Computed values

rock-salt MgO (001) surface, 10.5 Å film; PBE0@PBE; theoretical band gap: 5.91 eV; vs experiment: bulk MgO (Fm-3m): band gap = 7.8 eV (direct)
orthorhombic CrGeTe2 [Pnnm]; HSE06; theoretical band gap: 0.00 eV
orthorhombic nickel silicide (NiSi) [Pmmn], (001) surface plane, 9.4 Å film; RPBE; theoretical band gap: 0.00 eV; vs experiment: bulk NiSi (Pnma): band gap = 0 eV (a metal, no gap)
Ge2Sn [P-3m1], (11-20) surface, 4.2 Å film, hydrogen-capped; PBEsol; theoretical band gap: 1.60 eV
monoclinic Hf3SSe3Te2 [Cm], ultrathin sheet, 1 layer; rev-vdW-DF2; theoretical band gap: 0.00 eV
cubic ZrSiO4 (110) surface [F-43m], 8.8 Å film; r2SCAN; theoretical band gap: 1.46 eV; vs experiment: bulk ZrSiO4 (body-centred tetragonal, I41/amd): band gap = 6.5 eV (approximate)
löllingite-type RuAs2; HSE06; theoretical band gap: 1.03 eV; vs experiment: band gap = 0.69 eV (powder, temperature-dependent resistivity)
rhombohedral AlBAsSb [R3m]; LDA; theoretical band gap: 0.00 eV